Computed values

| Formula | Symmetry | System | Theory | Mean atomic volume [Å³ per atom] | experiment |
|---|---|---|---|---|---|
| MnP-type PW | - | under uniaxial strain of -1% in the [100] direction | MACE-MPA-0 (machine-learned potential) | 14.5 | unstrained PW (Pnma): volume = 14.39 Å³/atom (diffraction) |
| HgMg2SeTe2 | P1, #1 | - | HSE06 | 31.7 | - |
| ordered HgS0.75Te0.25 | P3m1, #156 | - | PBEsol | 27.5 | - |
| CHfN2Zr2 | I4mm, #107 | - | PBEsol | 12.0 | - |
| Zn2Al | P-3m1 | - | PBEsol | 14.9 | - |
| F8MgY2 | C2/m, #12 | - | LDA | 12.3 | - |
| AuGe2Zr | P4/nmm, #129 | - | PBEsol | 17.7 | - |
| RuTa2W2 | I4/mmm, #139 | - | LAK | 16.7 | - |
| Be5Pt | F-43m, #216 | - | MS0 | 8.7 | - |
| CaCdPt2Sr | Imm2, #44 | - | HISS+SOC | 23.7 | - |
| Ag2CdGeSeTe3 | Cm, #8 | under uniaxial strain of -1% in the [100] direction | MACE-MPA-0 (machine-learned potential) | 31.8 | - |
| TlSiS3 | P-31m | - | rVV10 | 23.5 | - |